{"compound": "tetragonal ordered Ge0.6Si0.4", "space_group": "I4_1/amd", "method": "r²SCAN", "a-axis lattice constant [Å]": 3.943, "lattice constant c [Å]": 27.81}
{"compound": "tetragonal ZrTa4C5", "space_group": "I4/mmm", "method": "r²SCAN", "a-axis lattice constant [Å]": 3.187, "lattice constant c [Å]": 22.53}
{"compound": "orthorhombic SrSnO3", "space_group": "Pnma", "system": "rubidium at the strontium position, 1 in 8", "method": "r²SCAN", "a-axis lattice constant [Å]": 5.738, "length of lattice vector b [Å]": 8.106, "lattice constant c [Å]": 5.752, "average bond length at the dopant site (8 nearest neighbors) [Å]": 2.879, "atomic volume change ΔΩ/Ω_0 [%]": 0.924}
{"compound": "Mg2SeTe", "space_group": "P4/mmm", "system": "Sb substituting for Se, 25% Sb", "method": "r²SCAN", "a-axis lattice constant [Å]": 4.096, "lattice constant c [Å]": 5.770, "average bond length at the dopant site (6 nearest neighbors) [Å]": 2.954, "atomic volume change ΔΩ/Ω_0 [%]": 2.829}
{"compound": "rhombohedral ScInO3", "space_group": "R-3", "method": "GGA-PBEsol", "a-axis lattice constant [Å]": 5.457, "lattice constant c [Å]": 15.20, "ρ [g/cm^3]": 5.282, "mean distance to the closest neighbouring atom [Å]": 2.069, "average nearest-neighbor distance around In (CN = 6) [Å]": 2.184}
{"compound": "tetragonal Ca2AuCu", "space_group": "P4/mmm", "system": "zinc at the copper position, 1 in 8", "method": "r²SCAN", "a-axis lattice constant [Å]": 5.043, "lattice constant c [Å]": 3.598, "average bond length at the dopant site (8 nearest neighbors) [Å]": 3.130, "atomic volume change ΔΩ/Ω_0 [%]": 0.400}
{"compound": "W2Mo3S2Se8", "system": "vanadium at the molybdenum position (site 3 of 3) in a sheet, 1 in 6", "method": "GGA-PBEsol", "a-axis lattice constant [Å]": 3.243, "length of lattice vector b [Å]": 28.04, "thickness d from the bottommost to the topmost atom [Å]": 3.547, "average bond length at the dopant site (6 nearest neighbors) [Å]": 2.446, "ΔA_atom/A_atom [%]": -0.053}
{"compound": "orthorhombic ScRhSi3", "space_group": "Cmmm", "system": "platinum at the rhodium position, 10% Pt", "method": "r²SCAN", "a-axis lattice constant [Å]": 3.949, "length of lattice vector b [Å]": 21.45, "lattice constant c [Å]": 3.908, "average bond length at the dopant site (5 nearest neighbors) [Å]": 2.372, "atomic volume change ΔΩ/Ω_0 [%]": 0.247}
{"compound": "SrRh2As2", "space_group": "I4/mmm", "expt.": "a = 4.112, c = 11.431 Å (single crystal, single-crystal X-ray diffraction)", "method": "r²SCAN", "a-axis lattice constant [Å]": 4.050, "lattice constant c [Å]": 12.14, "ρ [g/cm^3]": 7.393, "mean distance to the closest neighbouring atom [Å]": 2.620, "min. internuclear distance [Å]": 2.447}
{"compound": "tetragonal Mn3N2", "space_group": "P4/mmm", "system": "iron at the manganese position (5-fold site), 1 in 24", "method": "r²SCAN", "a-axis lattice constant [Å]": 2.957, "lattice constant c [Å]": 12.05, "average bond length at the dopant site (5 nearest neighbors) [Å]": 2.107, "atomic volume change ΔΩ/Ω_0 [%]": -0.384}
{"compound": "In5Ga3Se4S4", "space_group": "P1", "system": "Br substituting for Se (site 2 of 4), 1 in 8", "method": "rVV10", "a-axis lattice constant [Å]": 3.939, "length of lattice vector b [Å]": 6.834, "lattice constant c [Å]": 16.75, "average bond length at the dopant site (3 nearest neighbors) [Å]": 2.775, "atomic volume change ΔΩ/Ω_0 [%]": 0.960}
{"compound": "monoclinic Be2Sn2PAs3", "space_group": "C2", "system": "tellurium at the phosphorus position, 1 in 6", "method": "r²SCAN", "a-axis lattice constant [Å]": 12.51, "length of lattice vector b [Å]": 5.602, "lattice constant c [Å]": 5.603, "average bond length at the dopant site (2 nearest neighbors) [Å]": 2.472, "atomic volume change ΔΩ/Ω_0 [%]": 1.553}
{"compound": "triclinic MnTa2F12", "space_group": "P-1", "method": "r2SCAN+rVV10", "a-axis lattice constant [Å]": 4.989, "length of lattice vector b [Å]": 5.456, "lattice constant c [Å]": 8.722, "ρ [g/cm^3]": 5.277, "mean distance to the closest neighbouring atom [Å]": 1.917, "average interlayer spacing [Å]": 8.326}
{"compound": "rhombohedral Ca4MgSe5", "space_group": "R-3m", "method": "HSE", "a-axis lattice constant [Å]": 4.134, "lattice constant c [Å]": 50.70}
{"compound": "monoclinic Ge2Si", "space_group": "Cm", "system": "antimony at the germanium position (next to 2 Ge and 2 Si), 1 in 24", "method": "r²SCAN", "a-axis lattice constant [Å]": 6.890, "length of lattice vector b [Å]": 11.84, "lattice constant c [Å]": 6.501, "average bond length at the dopant site (4 nearest neighbors) [Å]": 2.608, "atomic volume change ΔΩ/Ω_0 [%]": 1.522}
{"compound": "tetragonal Ag8Sn", "space_group": "I4/mmm", "system": "copper at the silver position (next to 10 Ag and 2 Sn), 1 in 24", "method": "r²SCAN", "a-axis lattice constant [Å]": 8.755, "lattice constant c [Å]": 4.162, "average bond length at the dopant site (12 nearest neighbors) [Å]": 2.896, "atomic volume change ΔΩ/Ω_0 [%]": -1.162}